Computed values

tetragonal Hf1 O6 Sr2 Ti1 (space group P4/mmm, No. 123), -2.4% biaxial strain in the (001) plane, other dimensions held; DFT (PBEsol); average in-plane normal stress (+ tensile, − compressive): -12.59 GPa
orthorhombic As2 B3 P1 (space group Imm2, No. 44), +2.4% biaxial strain in the (100) plane, other dimensions held; GFN1-xTB (tight binding); theoretical smallest valence-to-conduction band gap at the same k-point: 2.333 eV
monoclinic Ca1 H4 Mg1 (space group P2$_1$/m, No. 11), -0.75% biaxial strain in the (010) plane; PET-OMat-S (machine-learned potential) (remark: without LO-TO splitting); maximum zone-center phonon frequency (no LO-TO splitting): 1384 cm-1
tetragonal Ge1 Mo1 Si1 (space group P4mm, No. 99); MACE-MPA-0 (machine-learned potential); B$_0$: 191 GPa
tetragonal Mo$_2$N; rev-vdW-DF2; near-Fermi-level density of states (DOS, window half-width ≈ 0.2 eV): 0.671 states/eV per atom
cubic Al1 Cr4 Cu1 S8 (space group F-43m, No. 216), +2% uniaxial strain along [111]; DFT (PBE); largest local magnetic moment (spin contribution): 2.914 Bohr magnetons; strain energy: 2.595 meV/atom; uniaxial stress (+ tensile, − compressive): 2.464 GPa [expt.: unstrained Al1 Cr4 Cu1 S8 (F-43m): ordered moment 2.2 μB (for Cr, 2 K, powder neutron diffraction)]
orthorhombic Ba1 Cu1 O2 (space group Pmma, No. 51); r2SCAN meta-GGA; total magnetic moment per atom: 0.25 μB/atom
rhombohedral As1 Cd2 Cl1 (space group R-3m, No. 166); r2SCAN meta-GGA; formation enthalpy: -0.51 eV per atom
orthorhombic Ag1 Sn1 (space group Pmmn, No. 59); DFT (PBE); near-Fermi-level density of states (DOS, window half-width ≈ 0.2 eV): 0.396 states/eV per atom; mean Fermi velocity ⟨v$_F$⟩: 9.179 10⁵ m/s
Nb4CoSi (space group P4/mcc); MACE-MPA-0 (machine-learned potential); V/N: 16.2 Å³/atom
trigonal S2 Se1 Sn3 (space group P-3m1, No. 164); MACE-MPA-0 (machine-learned potential); V/N: 26.0 Å³/atom
trigonal Al1 Cu2 Ga1 O4 (space group P-3m1, No. 164), -1% biaxial strain in the (0001) plane; DFT (PBEsol); strain energy: 2.303 meV/atom; average in-plane normal stress (+ tensile, − compressive): -3.255 GPa
WSeTe (space group Cmc21); r2SCAN+rVV10 (remark: doubtful: it includes the strain energy of another functional's geometry); total-energy difference E − E(ordered Pnnm): 15.28 meV/atom
monoclinic C3 Ge1 Si3 Sn1 (space group Cm, No. 8); DFT (PBEsol); formation enthalpy: 0.26 eV per atom
Ga2AlP3 (space group Imm2); HSE06@PBE; theoretical E$_g$: 2.33 eV
rhombohedral Al1 N4 Sc3 (space group R-3m, No. 166); DFT (PBEsol) (remark: without LO-TO splitting); maximum zone-center phonon frequency (no LO-TO splitting): 696 cm-1